Ti2Pb3O7 (I4/mmm) by MACE-MPA-0 (machine-learned potential) => atomic volume 14 A^3/atom
VReS2Te2 (P-6m2), +0.75% biaxial strain in the (0001) plane by rev-vdW-DF2 => atomic volume 20 A^3/atom
cubic perovskite AlLaO3, [110] axis strained uniaxially by +3% by r2SCAN+D3(BJ) => atomic volume 11 A^3/atom; vs measured: unstrained AlLaO3 (Pm-3m): volume 11.08 Å³/atom (diffraction)
antiperovskite Co3MgC (Pm-3m) by PBE => formation enthalpy -0.1 eV per atom
TiZrHf2O8 (P-42m), under biaxial strain of -1.5% in the (001) plane by PBE (remark: doubtful) => hole eff. mass (directional harmonic avg.) 2.529 mₑ, ΔE vs. the undeformed cell 6.880 meV/atom
Ni2Fe3 (P4/mmm), under biaxial strain of -1.2% in the (001) plane by PBE => theoretical bandgap 0.0 eV
PbInSi (P6_3/mmc) by PBEsol => atomic volume 24 A^3/atom
CoFe3B4 (Pm), [010] axis strained uniaxially by -3% by RPBE => net spin moment 0.5 μB per atom
WNb (Cmmm) by PBEsol => electronic density of states near the Fermi level (within about 0.2 eV) 0.611 states/eV per atom, average Fermi velocity 7.629 10⁵ m/s
V2H (C222), under biaxial strain of -2.4% in the (100) plane by PBEsol => theoretical bandgap 0.0 eV; vs measured: unstrained VH0.5 (alloy): band gap 0 eV (a metal, no gap)
YBiO2Te (I4mm) by PET-OMat-S+D3(BJ) (machine-learned potential) => atomic volume 19 A^3/atom
SnSi4C5 (I-4m2), shear strain of +3.6% between the [100] and [001] directions by PBE (remark: without LO-TO splitting) => highest-frequency Γ mode without LO–TO splitting 865 cm-1
Sn3Ge4Te7 (C2/m) by PET-OMat-S (machine-learned potential) => formation enthalpy -0.2 eV per atom
Cd3HgS3Se (P3m1) by PBEsol+SOC (remark: doubtful: the gap is so narrow that the bands may be inverted) => hole eff. mass (directional harmonic avg.) 0.147 mₑ
TaRhSr4O8 (C2/m) by PBEsol => a-axis lattice constant 13.10 Å, lattice parameter b 3.985 Å, c-axis lattice parameter 7.836 Å, mass density 6.485 g/cc, avg. NN distance rNN 2.111 Å, cell angle beta (conventional cell) 107.4 °
InAu (P3m1) by PBE => atomic volume 24 A^3/atom
Cd2I3Cl (R-3m), +0.8% biaxial strain in the (0001) plane by PBE+D3(BJ) (remark: without LO-TO splitting) => highest-frequency Γ mode without LO–TO splitting 172 cm-1
SnTiS4, ultrathin sheet, in-plane εxx = εyy = +2% by HSE06 => electron affinity 6.2 eV
chalcopyrite CdSnAs2 (I-42d) by PBEsol => atomic volume 28 A^3/atom
ScTaO4 (P-4m2), on the lattice of LuTaO4 by rSCAN => theoretical lowest direct bandgap 3.393 eV
WVO5 (I4mm) by PBEsol => electronic density of states near the Fermi level (within about 0.2 eV) 0.315 states/eV per atom
BiTl2Rb (Fm-3m), using the KTl2Bi cell parameters by PW91 (remark: without LO-TO splitting) => highest-frequency Γ mode without LO–TO splitting 94 cm-1
GaInSc2Cd2O8 (C2/m), under biaxial strain of -1% in the (010) plane by PBE => a-axis lattice constant 10.88 Å, lattice parameter b 6.482 Å, c-axis lattice parameter 6.335 Å, mass density 5.642 g/cc, avg. NN distance rNN 2.099 Å, shortest O–neighbor distance in the first coordination shell 2.043 Å
ferroelectric TaLiO3 (R3c) by SevenNet-0 (machine-learned potential) => atomic volume 11 A^3/atom; vs measured: volume 10.56 Å³/atom (diffraction)
TaSiC2 (P3m1), +0.75% biaxial strain in the (0001) plane by PBE => theoretical bandgap 0.0 eV
Hf2SrBaO6 (P4/mmm) by PBEsol (remark: doubtful: it includes the strain energy of another functional's geometry) => formation enthalpy -3.5 eV per atom
K2GeO3 (C2/c) by PBE => mass density 2.779 g/cc, avg. NN distance rNN 2.067 Å, a-axis lattice constant 6.099 Å, lattice parameter b 11.41 Å, c-axis lattice parameter 7.146 Å, cell angle beta (conventional cell) 107.2 °; vs measured: K2GeO3 (phase not stated): density 3.4 g/cm³ (294.65 K)
WV3S8 (Imm2), using the Mo3WS8 cell parameters by PBE+D3(BJ) => electronic density of states near the Fermi level (within about 0.4 eV) 0.472 states/eV per atom, spin polarisation of the electronic states near the Fermi level -13.60 %, max. atomic spin moment ms 0.790 Bohr magnetons
AlMn3 (I4/mmm) by PBEsol => electronic density of states near the Fermi level (within about 0.2 eV) 0.967 states/eV per atom, average Fermi velocity 2.564 10⁵ m/s, spin polarisation of the electronic states near the Fermi level -47.48 %, max. atomic spin moment ms 2.388 Bohr magnetons
RuTiCN (R3m) by revTPSS => theoretical bandgap 0.0 eV
rhombohedral Sb (R-3m) by PET-OMat-S (machine-learned potential) => lowest optical-branch frequency at the BZ center (negative for an imaginary mode) 115.8 cm-1
InY2AlN4 (P3m1), P3m1 order with 10% unlike pairs by PBEsol => atomic volume 15 A^3/atom